Relaxed structures from a DFT study of interstitial N in Sb2Se3 (Pnma)

They can include metastable forms and reference structures, such as a clean host or a free molecule. Learned potentials proposed many of the starting structures, and made any amorphous part.

A periodic cell (NSb24Se36, charge -3), relaxed in r2SCAN+rVV10 with forces of up to 0.14 eV/Å left:
61
Lattice="0 0 -11.609 0 -11.9659 0 -12.0115 0 0" pbc="T T T"
Sb -4.344 -4.95 -11.105
Se -10.42 -4.94 -11.127
Se -10.436 -1.072 -11.121
Sb -4.345 -1.045 -11.124
Se -10.534 -9.06 -10.999
Sb -3.496 -8.959 -10.742
Sb -0.394 -10.707 -10.097
N -1.53 -8.98 -10.101
Sb -0.297 -7.318 -10.079
Se -6.588 -8.989 -10.013
Se -6.719 -4.989 -10.036
Sb -11.695 -3.008 -10.004
Se -6.708 -1.017 -10.037
Se -3.522 -2.996 -9.312
Se -3.512 -11.171 -9.196
Se -3.53 -6.777 -9.166
Se -9.485 -10.961 -8.115
Se -9.479 -6.961 -8.116
Se -9.509 -2.989 -8.139
Sb -5.798 -10.928 -7.657
Sb -5.815 -6.953 -7.65
Sb -5.696 -2.952 -7.602
Se -0.612 -4.977 -7.258
Se -0.608 -0.954 -7.254
Se -0.497 -8.93 -7.161
Sb -10.019 -8.976 -6.401
Se -4.478 -8.939 -6.444
Sb -10.158 -5.026 -6.424
Se -4.492 -4.956 -6.368
Sb -10.144 -0.961 -6.438
Se -4.483 -0.956 -6.357
Sb -1.692 -2.947 -5.45
Sb -1.649 -10.957 -5.448
Sb -1.655 -6.9 -5.439
Se -7.471 -11.009 -5.082
Se -7.476 -7.021 -5.069
Se -7.5 -3.038 -5.106
Se -11.367 -2.968 -4.297
Se -11.346 -10.941 -4.234
Se -11.354 -6.954 -4.222
Sb -6.335 -9.023 -3.642
Se -2.513 -8.945 -3.606
Sb -6.319 -5.021 -3.642
Se -2.472 -4.927 -3.587
Sb -6.337 -1.044 -3.628
Se -2.461 -0.992 -3.601
Sb -0.289 -8.956 -2.261
Se -8.543 -5.042 -2.209
Se -8.566 -0.988 -2.207
Se -8.514 -8.996 -2.149
Sb -0.232 -4.877 -2.14
Sb -0.225 -1.068 -2.139
Se -5.383 -10.999 -1.469
Se -5.375 -6.981 -1.461
Se -5.458 -3.002 -1.434
Se -1.593 -11.056 -0.865
Se -1.554 -6.846 -0.829
Se -1.527 -2.952 -0.686
Sb -7.999 -3.021 -0.431
Sb -7.658 -10.921 -0.223
Sb -7.65 -7.069 -0.232

A periodic cell (NSb24Se36, charge -1), relaxed in r2SCAN+rVV10 with forces of up to 0.13 eV/Å left:
61
Lattice="0 0 -11.609 0 -11.9659 0 -12.0115 0 0" pbc="T T T"
Sb -4.456 -9.125 -11.113
Sb -4.254 -4.978 -11.064
Sb -4.463 -0.82 -11.098
Se -10.511 -8.993 -10.969
Se -10.507 -5.013 -10.971
Se -10.519 -1.051 -10.973
Se -6.651 -4.987 -10.054
Se -6.757 -8.899 -9.895
Se -6.757 -1.073 -9.878
Sb -11.695 -10.994 -9.635
Sb -11.698 -6.995 -9.603
Sb -11.734 -3.034 -9.622
Se -3.505 -10.961 -9.257
Se -3.485 -7.013 -9.338
Se -3.496 -2.961 -9.324
Se -9.51 -10.98 -8.068
Se -9.5 -6.986 -8.076
Se -9.537 -2.997 -8.092
Sb -5.623 -6.94 -7.714
Sb -5.643 -3.005 -7.727
Sb -5.685 -10.944 -7.641
Se -0.619 -8.967 -7.302
Se -0.625 -4.968 -7.309
Se -0.636 -0.986 -7.296
Se -4.435 -8.939 -6.373
Se -4.467 -0.987 -6.373
Sb -10.238 -8.986 -6.26
Sb -10.213 -4.989 -6.254
Se -4.441 -4.973 -6.331
Sb -10.253 -1.033 -6.261
Sb -1.697 -10.942 -5.38
Sb -1.693 -6.931 -5.362
Sb -1.71 -3 -5.378
Se -7.639 -6.981 -5.205
Se -7.67 -3.088 -5.213
Se -7.507 -11 -5.142
Se -11.332 -10.965 -4.327
Se -11.324 -6.97 -4.321
Se -11.331 -2.992 -4.335
Sb -6.476 -5.014 -3.896
Sb -6.306 -8.991 -3.775
Sb -6.307 -1.035 -3.755
Se -2.443 -8.93 -3.576
Se -2.472 -4.971 -3.552
Se -2.453 -1.001 -3.597
Se -4.915 -11.014 -2.233
Se -8.606 -5 -2.227
Se -8.4 -9.117 -2.102
Se -8.405 -0.87 -2.096
Sb -0.318 -8.924 -1.964
Sb -0.331 -0.958 -1.959
Sb -0.323 -4.944 -1.948
Se -5.389 -7.01 -1.46
Se -5.39 -2.973 -1.461
Se -1.522 -10.921 -0.611
Se -1.546 -6.935 -0.632
Se -1.561 -2.939 -0.643
N -5.609 -10.97 -0.487
Sb -7.763 -6.987 -0.436
Sb -7.763 -3.018 -0.439
Sb -7.709 -10.976 -0.092

A periodic cell (NSb24Se36, charge +1), relaxed in r2SCAN+rVV10 with forces of up to 0.20 eV/Å left:
61
Lattice="0 0 -11.609 0 -11.9659 0 -12.0115 0 0" pbc="T T T"
Sb -4.23 -8.931 -11.177
Sb -4.239 -4.932 -11.179
Sb -4.28 -0.954 -11.172
Se -10.439 -5.151 -10.967
Se -10.474 -1.35 -10.989
Se -10.311 -8.925 -10.821
Se -6.608 -8.935 -10.13
Se -6.628 -4.975 -10.13
Se -6.653 -0.981 -10.104
Sb -0.194 -11.631 -9.912
N -10.624 -10.336 -9.663
Sb -11.754 -3.249 -9.729
Sb -11.737 -7.032 -9.602
Se -3.491 -10.923 -9.353
Se -3.432 -6.952 -9.367
Se -3.464 -2.957 -9.36
Se -9.502 -10.738 -8.214
Se -9.569 -6.961 -7.973
Se -9.6 -3.087 -8.013
Sb -5.67 -10.912 -7.792
Sb -5.603 -6.92 -7.797
Sb -5.641 -2.942 -7.8
Se -0.699 -9.001 -7.22
Se -0.741 -1.036 -7.198
Se -0.709 -4.999 -7.136
Se -4.473 -8.931 -6.413
Se -4.458 -4.918 -6.416
Se -4.494 -0.939 -6.428
Sb -10.312 -9.017 -6.235
Sb -10.267 -5.041 -6.222
Sb -10.379 -1.155 -6.208
Sb -1.782 -6.954 -5.352
Se -7.633 -10.996 -5.256
Sb -1.797 -10.945 -5.327
Sb -1.814 -2.988 -5.323
Se -7.544 -6.977 -5.199
Se -7.568 -3.008 -5.199
Se -11.423 -10.988 -4.253
Se -11.381 -2.914 -4.293
Se -11.427 -6.964 -4.216
Sb -6.42 -9 -3.894
Sb -6.432 -1 -3.87
Sb -6.378 -4.992 -3.811
Se -2.496 -8.988 -3.464
Se -2.51 -4.968 -3.496
Se -2.555 -0.977 -3.468
Se -8.561 -8.97 -2.267
Se -8.552 -4.972 -2.255
Sb -0.218 -8.866 -2.181
Se -8.579 -0.978 -2.245
Sb -0.317 -1.04 -2.088
Sb -0.346 -4.989 -1.944
Se -5.319 -6.963 -1.557
Se -5.372 -10.948 -1.509
Se -5.346 -2.956 -1.524
Se -1.345 -10.897 -0.609
Se -1.446 -6.985 -0.611
Se -1.549 -2.995 -0.6
Sb -7.741 -10.95 -0.469
Sb -7.677 -6.972 -0.467
Sb -7.726 -2.99 -0.468

A periodic cell (NSb24Se36, charge +1, atomic moments summing to 1.4 μB), relaxed in r2SCAN+rVV10 with forces of up to 0.12 eV/Å left:
61
Lattice="0 0 -11.609 0 -11.9659 0 -12.0115 0 0" pbc="T T T"
Sb -4.269 -4.874 -11.122
Sb -4.389 -0.794 -11.056
Se -10.503 -9.049 -10.977
Sb -4.317 -8.936 -10.999
Se -10.478 -5.068 -10.977
Se -10.497 -1.081 -10.983
Se -6.649 -4.934 -10.075
Se -6.706 -8.89 -9.95
Se -6.725 -0.981 -9.916
Sb -11.686 -11.04 -9.618
Sb -11.689 -7.047 -9.633
Sb -11.676 -3.069 -9.634
Se -3.484 -6.952 -9.303
Se -3.483 -2.9 -9.323
Se -3.494 -10.903 -9.213
Se -9.516 -3.051 -8.051
Se -9.521 -11.031 -8.047
Se -9.514 -7.031 -8.049
Sb -5.657 -2.955 -7.759
Sb -5.718 -10.908 -7.677
Sb -5.666 -6.886 -7.709
Se -0.648 -9.016 -7.294
Se -0.642 -5.024 -7.273
Se -0.652 -1.042 -7.284
Se -4.449 -4.916 -6.378
Se -4.503 -0.948 -6.363
Sb -10.278 -9.048 -6.254
Se -4.498 -8.892 -6.34
Sb -10.257 -5.069 -6.24
Sb -10.283 -1.08 -6.24
Sb -1.714 -11.01 -5.372
Sb -1.702 -6.986 -5.344
Sb -1.721 -3.06 -5.347
Se -7.577 -10.956 -5.172
Se -7.621 -3.04 -5.177
Se -7.613 -6.917 -5.14
Se -11.361 -11.019 -4.305
Se -11.337 -7.022 -4.296
Se -11.352 -3.041 -4.289
Sb -6.362 -8.943 -3.858
Sb -6.376 -0.991 -3.871
Sb -6.39 -4.957 -3.811
Se -2.478 -8.978 -3.563
Se -2.496 -1.061 -3.564
Se -2.492 -5.024 -3.534
Se -4.875 -10.948 -2.297
Se -8.557 -4.943 -2.219
Se -8.405 -9.061 -2.136
Se -8.422 -0.848 -2.138
Sb -0.361 -1.012 -1.962
Sb -0.357 -8.995 -1.946
Sb -0.331 -5.006 -1.939
Se -5.349 -6.986 -1.489
Se -5.364 -2.89 -1.465
N -5.568 -11.003 -0.632
Se -1.571 -10.973 -0.588
Se -1.543 -6.996 -0.6
Se -1.546 -3.006 -0.611
Sb -7.729 -6.95 -0.444
Sb -7.754 -2.961 -0.433
Sb -7.652 -10.946 -0.197

A periodic cell (NSb24Se36, charge +3), relaxed in r2SCAN+rVV10 with forces of up to 0.18 eV/Å left:
61
Lattice="0 0 -11.609 0 -11.9659 0 -12.0115 0 0" pbc="T T T"
Sb -4.216 -8.976 -11.245
Sb -4.269 -4.961 -11.189
Sb -4.288 -1 -11.188
Se -10.638 -5.094 -10.915
Se -10.602 -1.13 -10.872
Se -9.942 -8.618 -10.274
Se -6.551 -8.983 -10.138
Se -6.634 -5.006 -10.12
Se -6.645 -0.998 -10.088
Sb -0.173 -11.267 -9.667
Sb -11.909 -3.099 -9.725
N -10.312 -10.24 -9.545
Sb -0.112 -6.897 -9.464
Se -3.453 -10.964 -9.384
Se -3.434 -6.984 -9.387
Se -3.469 -2.99 -9.363
Se -9.593 -7.172 -8.221
Se -9.259 -10.783 -8.088
Se -9.627 -3.065 -8.135
Sb -5.612 -10.962 -7.812
Sb -5.603 -6.965 -7.773
Sb -5.639 -2.974 -7.808
Se -0.672 -9.04 -7.308
Se -0.831 -5.025 -7.341
Se -0.699 -1 -7.304
Se -4.487 -8.959 -6.373
Se -4.494 -4.96 -6.387
Sb -10.43 -4.902 -6.363
Se -4.493 -0.999 -6.394
Sb -10.296 -1.118 -6.336
Sb -10.335 -9.024 -6.18
Se -7.651 -11.033 -5.258
Sb -1.787 -10.992 -5.347
Se -7.63 -7.01 -5.26
Sb -1.851 -6.937 -5.289
Sb -1.849 -2.966 -5.272
Se -7.637 -3.059 -5.231
Se -11.258 -3.056 -4.533
Se -11.377 -10.991 -4.325
Se -11.437 -6.945 -4.268
Sb -6.478 -9.007 -3.932
Sb -6.445 -5.032 -3.872
Sb -6.48 -1.055 -3.876
Se -2.476 -9.011 -3.492
Se -2.49 -4.958 -3.491
Se -2.409 -1.024 -3.475
Sb -0.165 -8.884 -2.272
Se -8.605 -8.979 -2.231
Se -8.591 -5.005 -2.235
Se -8.605 -1.008 -2.227
Sb -0.251 -4.989 -1.854
Sb -0.193 -1.03 -1.848
Se -5.31 -6.993 -1.564
Se -5.362 -10.98 -1.537
Se -5.392 -2.989 -1.514
Se -1.441 -7.002 -0.664
Se -1.296 -10.911 -0.649
Se -1.573 -2.963 -0.612
Sb -7.723 -10.984 -0.47
Sb -7.668 -6.974 -0.501
Sb -7.762 -3.02 -0.443

A periodic cell (NSb24Se36, charge -2, atomic moments summing to 0.7 μB), relaxed in r2SCAN+rVV10 with forces of up to 0.12 eV/Å left:
61
Lattice="0 0 -11.609 0 -11.9659 0 -12.0115 0 0" pbc="T T T"
Se -10.446 -4.964 -11.141
Sb -4.337 -4.962 -11.077
Se -10.458 -1.065 -11.103
Sb -4.325 -1.031 -11.1
Se -10.537 -9.005 -11.004
Sb -3.611 -8.963 -10.712
N -1.54 -8.939 -10.22
Sb -0.288 -7.232 -10.155
Sb -0.353 -10.677 -10.07
Se -6.563 -8.993 -10.02
Se -6.712 -4.996 -10.016
Sb -11.712 -3.016 -10.006
Se -6.693 -1.016 -10.03
Se -3.505 -2.997 -9.296
Se -3.497 -11.136 -9.153
Se -3.527 -6.821 -9.127
Se -9.47 -10.972 -8.162
Se -9.495 -2.996 -8.162
Se -9.506 -6.947 -8.14
Sb -5.821 -10.94 -7.589
Sb -5.851 -6.968 -7.598
Sb -5.697 -2.959 -7.609
Se -0.622 -4.959 -7.251
Se -0.608 -0.977 -7.253
Se -0.558 -8.979 -7.221
Sb -10.071 -8.975 -6.47
Sb -10.132 -0.963 -6.477
Se -4.498 -8.945 -6.397
Sb -10.156 -5.015 -6.431
Se -4.493 -4.971 -6.376
Se -4.474 -0.963 -6.351
Sb -1.661 -10.981 -5.432
Sb -1.673 -6.898 -5.432
Sb -1.653 -2.948 -5.431
Se -7.487 -11.011 -5.074
Se -7.503 -7.024 -5.064
Se -7.498 -3.039 -5.104
Se -11.35 -6.972 -4.26
Se -11.336 -2.959 -4.274
Se -11.344 -10.946 -4.24
Sb -6.336 -9.02 -3.64
Se -2.504 -8.952 -3.616
Sb -6.323 -5.024 -3.641
Se -2.471 -4.95 -3.588
Sb -6.332 -1.048 -3.631
Se -2.457 -0.982 -3.567
Sb -0.255 -8.959 -2.312
Se -8.536 -5.036 -2.193
Se -8.551 -0.994 -2.189
Se -8.517 -8.998 -2.141
Sb -0.216 -4.879 -2.148
Sb -0.209 -1.054 -2.109
Se -5.372 -10.992 -1.455
Se -5.364 -6.987 -1.452
Se -5.43 -3.002 -1.421
Se -1.575 -6.857 -0.867
Se -1.582 -11.02 -0.841
Se -1.522 -2.966 -0.705
Sb -7.938 -3.018 -0.417
Sb -7.657 -10.937 -0.233
Sb -7.647 -7.063 -0.239

A periodic cell (NSb24Se36, atomic moments summing to 0.7 μB), relaxed in r2SCAN+rVV10 with forces of up to 0.17 eV/Å left:
61
Lattice="0 0 -11.609 0 -11.9659 0 -12.0115 0 0" pbc="T T T"
Sb -4.397 -9.081 -11.072
Sb -4.262 -4.977 -11.108
Sb -4.403 -0.848 -11.07
Se -10.51 -9 -10.963
Se -10.489 -5.016 -10.97
Se -10.499 -1.044 -10.969
Se -6.646 -4.988 -10.073
Se -6.736 -8.929 -9.93
Se -6.727 -1.049 -9.915
Sb -11.696 -11 -9.625
Sb -11.699 -6.996 -9.614
Sb -11.702 -3.024 -9.63
Se -3.49 -7.012 -9.338
Se -3.482 -2.954 -9.334
Se -3.491 -10.962 -9.242
Se -9.515 -10.984 -8.056
Se -9.51 -6.988 -8.064
Se -9.524 -3.005 -8.065
Sb -5.637 -2.996 -7.756
Sb -5.69 -10.954 -7.656
Sb -5.643 -6.934 -7.717
Se -0.636 -8.965 -7.294
Se -0.64 -4.977 -7.291
Se -0.643 -0.993 -7.284
Se -4.472 -8.935 -6.355
Se -4.444 -4.969 -6.36
Se -4.477 -0.991 -6.361
Sb -10.261 -8.991 -6.258
Sb -10.267 -1.022 -6.252
Sb -10.247 -5.011 -6.248
Sb -1.709 -10.942 -5.364
Sb -1.707 -3.002 -5.353
Sb -1.706 -6.926 -5.342
Se -7.543 -11.001 -5.162
Se -7.619 -6.952 -5.178
Se -7.627 -3.08 -5.188
Se -11.346 -10.968 -4.314
Se -11.334 -6.976 -4.312
Se -11.334 -2.993 -4.306
Sb -6.36 -8.987 -3.817
Sb -6.417 -5.006 -3.849
Sb -6.372 -1.043 -3.81
Se -2.459 -8.93 -3.555
Se -2.466 -1.006 -3.575
Se -2.48 -4.971 -3.531
Se -4.935 -10.996 -2.275
Se -8.571 -4.996 -2.223
Se -8.428 -9.098 -2.127
Se -8.433 -0.892 -2.123
Sb -0.329 -0.963 -1.965
Sb -0.325 -8.934 -1.94
Sb -0.318 -4.949 -1.934
Se -5.376 -7.023 -1.468
Se -5.372 -2.951 -1.482
N -5.6 -10.972 -0.561
Se -1.522 -10.926 -0.598
Se -1.541 -6.936 -0.61
Se -1.544 -2.945 -0.624
Sb -7.758 -6.992 -0.441
Sb -7.75 -3.014 -0.442
Sb -7.706 -10.977 -0.14

A periodic cell (NSb24Se36, charge +2, atomic moments summing to 0.7 μB), relaxed in r2SCAN+rVV10 with forces of up to 0.20 eV/Å left:
61
Lattice="0 0 -11.609 0 -11.9659 0 -12.0115 0 0" pbc="T T T"
Sb -4.256 -4.958 -11.2
Sb -4.277 -0.98 -11.191
Sb -4.258 -8.933 -11.146
Se -10.489 -1.045 -11.062
Se -10.473 -4.989 -10.933
Se -10.441 -9.006 -10.833
Se -6.641 -8.962 -10.104
Se -6.632 -4.97 -10.141
Se -6.64 -0.985 -10.117
Sb -11.745 -2.998 -9.797
Sb -11.694 -11.033 -9.603
Sb -11.736 -6.957 -9.513
Se -3.455 -6.955 -9.367
Se -3.468 -2.974 -9.386
Se -3.461 -10.956 -9.348
Se -9.492 -11.031 -8.093
Se -9.477 -6.964 -8.079
Se -9.594 -2.925 -8.065
Sb -5.667 -3.029 -7.874
Sb -5.669 -10.909 -7.834
Sb -5.635 -6.944 -7.794
Se -0.606 -9.026 -7.388
Se -0.636 -5.002 -7.302
Se -0.674 -0.984 -7.215
Se -4.585 -1.013 -6.46
Sb -10.202 -8.953 -6.358
Se -4.491 -8.909 -6.41
Se -4.482 -4.948 -6.426
Sb -10.25 -4.972 -6.206
Sb -10.211 -1.047 -6.242
Sb -2.192 -11.262 -5.859
Sb -1.62 -6.96 -5.457
Sb -1.805 -3.079 -5.278
Se -7.58 -10.986 -5.201
Se -7.558 -7.004 -5.222
Se -7.582 -3.01 -5.197
N -0.91 -10.262 -4.525
Se -11.259 -6.974 -4.403
Se -11.379 -3.017 -4.325
Se -11.213 -10.785 -4.061
Sb -6.375 -9 -3.892
Sb -6.413 -4.996 -3.851
Sb -6.405 -1.016 -3.81
Se -2.508 -0.989 -3.654
Se -2.004 -9.095 -3.554
Se -2.474 -5.083 -3.544
Se -8.532 -8.952 -2.267
Se -8.568 -0.991 -2.262
Se -8.566 -4.991 -2.25
Sb -0.285 -4.981 -1.988
Sb -0.284 -0.905 -2.043
Sb -11.955 -8.875 -1.606
Se -5.364 -10.96 -1.533
Se -5.337 -6.97 -1.514
Se -5.364 -2.971 -1.519
Se -1.451 -10.859 -0.668
Se -1.504 -2.946 -0.718
Se -1.504 -6.961 -0.616
Sb -7.73 -10.97 -0.471
Sb -7.723 -6.991 -0.484
Sb -7.746 -3.006 -0.45

A periodic cell (NSb24Se36, charge +3), relaxed in r2SCAN+rVV10 with forces of up to 0.39 eV/Å left:
61
Lattice="0 0 -11.609 0 -11.9659 0 -12.0115 0 0" pbc="T T T"
Sb -4.255 -4.867 -11.155
Sb -4.284 -8.834 -11.055
Sb -4.284 -0.889 -11.111
Se -10.489 -4.992 -11.034
Se -10.588 -0.979 -11.041
Se -10.552 -9.014 -10.946
Se -6.618 -4.89 -10.069
Se -6.662 -8.842 -10.025
Se -6.643 -0.883 -10.026
Sb -11.839 -2.991 -9.921
Sb -11.771 -6.993 -9.734
Sb -11.695 -10.977 -9.497
Se -3.413 -10.842 -9.337
Se -3.394 -6.851 -9.326
Se -3.433 -2.894 -9.334
Se -9.499 -10.997 -8.058
Se -9.514 -6.943 -8.126
Se -9.629 -2.992 -8.133
Sb -5.609 -2.873 -7.776
Sb -5.579 -10.825 -7.712
Sb -5.527 -6.867 -7.699
Se -0.595 -8.978 -7.35
Se -0.632 -1.081 -7.32
Se -0.727 -5.145 -7.13
Sb -10.202 -4.978 -6.451
Se -4.444 -0.867 -6.403
Sb -10.217 -8.983 -6.286
Se -4.368 -8.841 -6.309
Se -4.434 -4.807 -6.343
Sb -10.194 -1.058 -6.233
Sb -1.658 -11.207 -5.756
Sb -1.778 -3.275 -5.387
Se -7.571 -10.895 -5.205
Se -7.531 -6.9 -5.168
Se -7.565 -2.901 -5.177
Sb -1.682 -7.137 -5.117
Se -11.413 -10.95 -4.397
Se -11.248 -6.961 -4.208
Se -11.411 -2.935 -4.221
Sb -6.424 -8.896 -3.828
Sb -6.402 -4.898 -3.756
Sb -6.438 -0.931 -3.782
Se -2.558 -1.002 -3.725
Se -2.484 -5.051 -3.477
N -1.808 -8.583 -3.323
Se -2.864 -9.952 -2.932
Sb -0.324 -1.029 -2.364
Se -8.544 -8.889 -2.19
Se -8.558 -4.876 -2.195
Se -8.578 -0.882 -2.19
Sb -0.001 -8.682 -2.142
Sb -0.225 -4.913 -1.962
Se -5.357 -6.864 -1.505
Se -5.375 -2.868 -1.471
Se -5.433 -10.882 -1.379
Se -1.688 -10.687 -1.005
Se -1.402 -6.922 -0.667
Se -1.505 -2.908 -0.745
Sb -7.809 -10.874 -0.359
Sb -7.704 -6.881 -0.396
Sb -7.743 -2.899 -0.386

A periodic cell (NSb24Se36, charge +2, atomic moments summing to 0.7 μB), relaxed in r2SCAN+rVV10 with forces of up to 0.34 eV/Å left:
61
Lattice="0 0 -11.609 0 -11.9659 0 -12.0115 0 0" pbc="T T T"
Sb -4.288 -0.909 -11.254
Se -10.524 -9.125 -11.065
Sb -4.22 -8.832 -11.124
Sb -4.25 -4.88 -11.075
Se -10.528 -5.074 -11.035
Se -10.577 -1.103 -11.04
Se -6.661 -0.928 -10.15
Se -6.563 -9.03 -9.853
Se -6.604 -4.828 -9.919
Sb -11.665 -7.076 -9.707
Sb -11.704 -11.056 -9.595
Sb -11.725 -3.109 -9.596
Se -3.349 -10.974 -9.363
Se -3.437 -6.888 -9.314
Se -3.414 -2.842 -9.325
Se -9.522 -11.07 -8.1
Se -9.477 -7.097 -8.133
Se -9.505 -3.038 -8.138
Sb -5.549 -10.709 -8.01
Sb -5.671 -6.864 -7.787
Sb -5.579 -2.964 -7.822
Se -0.553 -5.187 -7.505
Se -0.628 -9.062 -7.354
Se -0.669 -1.065 -7.373
Se -4.514 -8.863 -6.43
Sb -10.212 -5.147 -6.375
Se -4.502 -4.894 -6.398
Sb -10.253 -9.117 -6.272
Sb -10.329 -1.152 -6.257
Se -4.319 -1.062 -6.026
Sb -1.777 -3.249 -5.664
Sb -1.704 -10.848 -5.383
Sb -1.721 -7.035 -5.385
Se -7.57 -10.955 -5.172
Se -7.552 -6.959 -5.22
Se -7.626 -2.966 -5.11
N -3.203 -1.873 -4.741
Se -11.342 -11.019 -4.353
Se -11.332 -7.011 -4.396
Se -11.517 -3.013 -4.395
Sb -6.379 -8.976 -3.889
Sb -6.405 -4.95 -3.864
Sb -6.44 -0.965 -3.76
Se -2.517 -5.037 -3.663
Se -2.49 -8.933 -3.61
Se -2.73 -0.627 -3.394
Se -8.563 -8.893 -2.281
Se -8.567 -4.967 -2.235
Se -8.615 -0.949 -2.173
Sb -0.297 -8.98 -1.978
Sb -0.367 -4.998 -2.049
Sb -0.275 -1.062 -1.861
Se -5.402 -10.855 -1.463
Se -5.398 -2.964 -1.458
Se -5.375 -6.931 -1.311
Se -1.616 -10.994 -0.777
Se -1.574 -6.994 -0.688
Se -1.612 -3.025 -0.717
Sb -7.876 -6.919 -0.578
Sb -7.793 -10.954 -0.433
Sb -7.749 -2.903 -0.34

A periodic cell (NSb24Se36, charge +2, atomic moments summing to 0.7 μB), relaxed in r2SCAN+rVV10 with forces of up to 0.16 eV/Å left:
61
Lattice="0 0 -11.609 0 -11.9659 0 -12.0115 0 0" pbc="T T T"
Sb -4.236 -8.954 -11.204
Sb -4.261 -4.96 -11.182
Sb -4.301 -0.984 -11.178
Se -10.49 -5.1 -10.933
Se -10.551 -1.242 -10.892
Se -10.234 -8.785 -10.796
Se -6.602 -8.967 -10.143
Se -6.64 -4.998 -10.121
Se -6.659 -1.006 -10.094
Sb -0.167 -11.438 -9.798
N -10.423 -10.283 -9.729
Sb -11.819 -3.186 -9.685
Sb -11.82 -6.979 -9.533
Se -3.495 -10.954 -9.374
Se -3.442 -6.977 -9.378
Se -3.47 -2.98 -9.365
Se -9.371 -10.664 -8.244
Se -9.587 -6.943 -8.002
Se -9.618 -3.062 -8.041
Sb -5.65 -10.942 -7.78
Sb -5.605 -6.955 -7.795
Sb -5.633 -2.973 -7.792
Se -0.697 -9.023 -7.319
Se -0.715 -4.997 -7.166
Se -0.744 -1.035 -7.234
Se -4.478 -8.953 -6.396
Se -4.464 -4.958 -6.406
Se -4.496 -0.973 -6.404
Sb -10.355 -8.932 -6.259
Sb -10.267 -4.984 -6.246
Sb -10.381 -1.133 -6.213
Se -7.644 -11.015 -5.258
Sb -1.804 -10.95 -5.311
Sb -1.787 -6.938 -5.335
Sb -1.813 -2.983 -5.318
Se -7.569 -7.012 -5.203
Se -7.594 -3.047 -5.213
Se -11.41 -10.969 -4.269
Se -11.385 -7.001 -4.272
Se -11.348 -2.92 -4.349
Sb -6.439 -9.025 -3.896
Sb -6.462 -1.028 -3.875
Sb -6.409 -5.02 -3.814
Se -2.488 -8.989 -3.461
Se -2.457 -4.989 -3.505
Se -2.527 -0.972 -3.467
Se -8.574 -8.994 -2.25
Sb -0.207 -8.887 -2.175
Se -8.574 -4.996 -2.246
Se -8.604 -1.008 -2.245
Sb -0.299 -1.021 -2.028
Sb -0.287 -4.998 -1.877
Se -5.311 -6.983 -1.565
Se -5.376 -10.98 -1.526
Se -5.387 -2.989 -1.525
Se -1.348 -10.901 -0.609
Se -1.439 -6.986 -0.61
Se -1.548 -3.009 -0.625
Sb -7.742 -10.995 -0.479
Sb -7.662 -6.996 -0.461
Sb -7.759 -3.02 -0.463

A periodic cell (NSb24Se36, charge +1), relaxed in r2SCAN+rVV10 with forces of up to 0.28 eV/Å left:
61
Lattice="0 0 -11.609 0 -11.9659 0 -12.0115 0 0" pbc="T T T"
Sb -4.245 -8.911 -11.206
Sb -4.274 -4.904 -11.198
Sb -4.261 -0.895 -11.201
Se -10.456 -9.035 -10.964
Se -10.477 -1.08 -10.963
Se -10.473 -5.076 -10.774
Se -6.614 -8.926 -10.124
Se -6.651 -4.936 -10.146
Se -6.609 -0.915 -10.084
Sb -11.623 -11.03 -9.636
Se -3.426 -10.891 -9.403
Sb -11.715 -7.122 -9.436
Se -3.474 -6.919 -9.393
Sb -11.719 -2.97 -9.423
Se -3.454 -2.946 -9.386
Se -9.484 -11.032 -8.019
Se -9.494 -7.047 -8.008
Se -9.48 -3.043 -8.023
Sb -5.614 -10.875 -7.857
Sb -5.675 -7 -7.87
Sb -5.645 -2.801 -7.854
Se -0.603 -9.04 -7.26
Se -0.576 -5.036 -7.308
Se -0.589 -1.035 -7.295
Se -4.191 -4.948 -6.672
Se -4.435 -8.885 -6.462
Se -4.429 -0.888 -6.479
Sb -10.23 -9.076 -6.176
Sb -10.238 -5.067 -6.165
Sb -10.23 -1.082 -6.196
Sb -1.705 -7.091 -5.39
Sb -1.736 -2.946 -5.36
Se -7.385 -3.033 -5.25
Sb -1.748 -10.995 -5.227
Se -7.513 -10.945 -5.235
Se -7.437 -6.891 -5.222
N -4.418 -5.125 -4.817
Se -11.336 -11.026 -4.286
Se -11.366 -6.993 -4.306
Se -11.399 -3.086 -4.296
Sb -6.319 -8.939 -3.919
Sb -6.331 -0.989 -3.9
Se -2.832 -5.01 -3.784
Sb -6.259 -4.972 -3.714
Se -2.46 -8.993 -3.517
Se -2.475 -1.031 -3.503
Se -8.512 -8.92 -2.325
Se -8.527 -0.957 -2.321
Se -8.738 -4.907 -2.179
Sb -0.245 -8.965 -1.911
Sb -0.253 -1.032 -1.907
Se -5.333 -10.921 -1.511
Se -5.355 -6.941 -1.54
Sb -11.894 -5.005 -1.46
Se -5.367 -2.909 -1.52
Se -1.509 -6.939 -0.671
Se -1.489 -10.966 -0.635
Se -1.489 -3.053 -0.65
Sb -7.751 -10.913 -0.535
Sb -7.762 -6.907 -0.511
Sb -7.776 -2.966 -0.497
